formula	space group	system	measured	theory	remark	result
Ti2S3Se	P3m1	(0001) plane strained biaxially by -1.6%	-	LDA	-	electronic DOS in a window of about ±0.2 eV centered on the Fermi energy 0.289 states/eV per atom
wurtzite BeTe	-	-	-	PBE	-	heat of formation -0.36 eV per atom
rock-salt ScP	-	-	volume = 18.74 Å³/atom (diffraction)	LDA	-	volume 17.6 Å³ per atom
MoO3	Ama2	in the CrO3 lattice	-	r2SCAN+D3(BJ)	doubtful	average distance from each atom to its closest neighbor 1.735 Å